DFT results

Within r2SCAN+rVV10, Ag2HgSiO4 in I-42m is found to have a cell volume per atom of 14.3 Å³ per atom.

Within DFT (PBEsol), TaV2N3 in P63mc is found to have a cell volume per atom of 11.2 Å³ per atom.

InGa3N4 in Amm2 (-1% biaxial strain in the (001) plane) was studied in GFN1-xTB (tight binding), where its cell volume per atom equals 13.7 Å³ per atom.

Within HSEsol, Ba2LaPt3Sn3 in R32 is found to have a cell volume per atom of 26.8 Å³ per atom.

Within MS-PBEl, CuSnBiTe in R3m is found to have a cell volume per atom of 31.2 Å³ per atom.

Within MACE-MPA-0 (machine-learned potential), La2S2Te in Immm is found to have a cell volume per atom of 36.3 Å³ per atom.

Within r2SCAN meta-GGA, Zr6AgIn in Pm-3 is found to have a cell volume per atom of 21.8 Å³ per atom.

Sn4S5 in I4/m was studied in PET-OMAD-S (machine-learned potential), where its cell volume per atom equals 23.7 Å³ per atom.

Within vdW-DF3-opt1, Hf2CAl in R3m is found to have a cell volume per atom of 16.4 Å³ per atom.

Within optB88-vdW, Ba3As2Sb in P-62m is found to have a cell volume per atom of 38.6 Å³ per atom.

Fe8Co2SnGe in I4/mmm was studied in DFT (PBEsol), where its cell volume per atom equals 11.7 Å³ per atom.

Within HSE06 hybrid DFT, IrAl2 in P-62m is found to have a cell volume per atom of 14.4 Å³ per atom.

Sr5CaAg4Hg2 in C2/m was studied in PET-OMat-S (machine-learned potential), where its cell volume per atom equals 30.4 Å³ per atom.

K3F2Cl in Immm was studied in DFT-LDA, where its cell volume per atom equals 21.7 Å³ per atom.

CaMg2Pd2 in I4/mmm was studied in DFT (PBEsol), where its cell volume per atom equals 20.5 Å³ per atom.

Ga3AlSbAs3 in Amm2 was studied in DFT-LDA, where its cell volume per atom equals 23.7 Å³ per atom.

Within DFT (PBEsol), CdSiPBi in I212121 (+1.2% uniaxial strain along [010]) is found to have a cell volume per atom of 26.2 Å³ per atom.

Within SevenNet-l3i5 (machine-learned potential), Ga3PSb2 in P3m1 is found to have a cell volume per atom of 26.1 Å³ per atom.

KAsF6 in R-3 (-1.5% uniaxial strain along [0001]) was studied in DFT-LDA, where its cell volume per atom equals 12.2 Å³ per atom. Measurements on unstrained KAsF6 (R-3) find a volume of 14.17 Å³/atom (291 K, diffraction).

Within DFT (PBEsol), Ca2ScS3 in P-3m1 is found to have a cell volume per atom of 20.2 Å³ per atom.

MgVI3Br in C2/m was studied in HSE06+D3(BJ), where its cell volume per atom equals 30.0 Å³ per atom.

HfAu4Zn in Cmmm was studied in rMS-RPBEl, where its cell volume per atom equals 17.2 Å³ per atom.

Within HSE06 hybrid DFT, SrCaPt2Ga in Imm2 ((010) biaxial strain, ε = -0.5%) is found to have a cell volume per atom of 22.5 Å³ per atom.

rhombohedral Bi2Te3 in R-3m (at p = 3 GPa) was studied in rVV10, where its cell volume per atom equals 33.7 Å³ per atom. Experiment gives Bi2Te3 (R-3m) at ambient pressure a volume of 33.87 Å³/atom (diffraction).

Within r2SCAN+rVV10, Ca2Rh3Cu2B4 in Fmmm is found to have a cell volume per atom of 13.1 Å³ per atom.

Within DFT (PBEsol), ordered Na0.5K0.5Br in Fm-3m is found to have a cell volume per atom of 27.7 Å³ per atom.

LaZn in Imma was studied in r2SCAN meta-GGA, where its cell volume per atom equals 25.2 Å³ per atom. Experimentally, LaZn (Pm-3m) has a volume of 26.37 Å³/atom (diffraction).

Within rVV10, V2MoTe6 in C2/m (-1.5% uniaxial deformation along [010]) is found to have a cell volume per atom of 26.0 Å³ per atom.

Within optB86b-vdW, Sn2TiO4 in P-3m1 is found to have a cell volume per atom of 16.9 Å³ per atom.

Within rev-vdW-DF2, LuCoIrGe2 in I-4m2 ((001) biaxial strain, ε = +1.5%) is found to have a cell volume per atom of 16.7 Å³ per atom.

Within PET-MAD-S 1.6+D3(BJ) (machine-learned potential), Sr4SeSBr4 in C2/m is found to have a cell volume per atom of 33.1 Å³ per atom.

Within r2SCAN meta-GGA, LuCuSn in P63mc is found to have a cell volume per atom of 20.4 Å³ per atom.